Calculated properties

Compound	Space group	Case	experiment	Method	Remark	Volume [Å3/atom]
wurtzite AlSb	P63mc	-	AlSb (F-43m): volume = 28.86 Å³/atom (diffraction)	r²SCAN	-	29.5
L21 MnRh<sub>2</sub>Sn	-	-	volume = 15.27 Å³/atom (diffraction)	rSCAN	-	15.4
zinc-blende AlAs	F-43m	-	volume = 22.67 Å³/atom (diffraction)	PET-MAD-S 1.6 (machine-learned potential)	-	22.9
cubic Ru<sub>3</sub>Ge	Pm-3m, #221	-	-	PET-OMat-S (machine-learned potential)	-	14.2
TlScF4	P4/mmm	+3% uniaxial strain along [001]	-	r²SCAN	-	18.2
Cd3ZnS3Se	Pm	+1.5% uniaxial strain along [010]	-	Stillinger-Weber (force field)	-	24.5
perovskite cesium cadmium fluoride	-	+3% (111) biaxial strain	-	r²SCAN	-	18.6
cubic Mn<sub>2</sub>Co<sub>2</sub>OF<sub>6</sub>	Fd-3m, #227	-	-	PBE+U	-	12.2
orthorhombic lithium manganese phosphate (LiMnPO<sub>4</sub>)	Fdd2, #43	-	LiMnPO4 (Pnma): volume = 10.81 Å³/atom (diffraction)	MACE-MPA-0 (machine-learned potential)	not the ground state	11.2
monoclinic BiSbS<sub>3</sub>	C2/m, #12	-	-	PBE+D3(BJ)	-	24.0
orthorhombic LuFe<sub>6</sub>Ga<sub>6</sub>	Immm, #71	-	-	GGA-PBE	-	14.1
hexagonal pentamolybdenum trisilicide	-	[0001] axis strained uniaxially by -2%	unstrained Mo5Si3 (I4/mcm): volume = 14.17 Å³/atom (diffraction)	GGA-PBE	-	14.5